monoclinic rhodium silicide [P2_1/c], (100) plane strained biaxially by -1.5% / PBEsol (remark: doubtful) / DOS within ~0.2 eV of EF: 0.074 states/eV per atom
hexagonal KAu4In6 [P-6m2] / PBEsol / ΔEf: -0.28 eV atom⁻¹
rhombohedral Pb5S2Se3 [R-3m] / PBE / cell volume per atom: 28.8 Å3/atom
LiAgCl2 [R-3m], -3% uniaxial strain along [0001] / PBE+D3(BJ) / cell volume per atom: 18.7 Å3/atom
hexagonal close-packed ruthenium, strained +3.38% in shear between [0001] and [1-100] / PBEsol / theoretical E_gap: 0.00 eV [experimental value: unstrained Ru (P63/mmc): band gap 0 eV (a metal, no gap)]
rhombohedral MgZn6O7 [R3m], (0001) plane strained biaxially by +1% / PBEsol+D3(BJ) / conduction-band effective mass: 0.17 m0
B2 rubidium bromide / MACE-MPA-0 (machine-learned potential) / relative energy (rocksalt phase = 0): 53.34 meV atom⁻¹
tetragonal Ta2Si3C5 [I-4m2], +1.6% (001) biaxial strain, out-of-plane dimension fixed / PBEsol / DOS within ~0.2 eV of EF: 0.424 states/eV per atom / E(ε) − E(0): 8.401 meV atom⁻¹ / mean in-plane stress σ∥ (positive = tensile): 6.913 GPa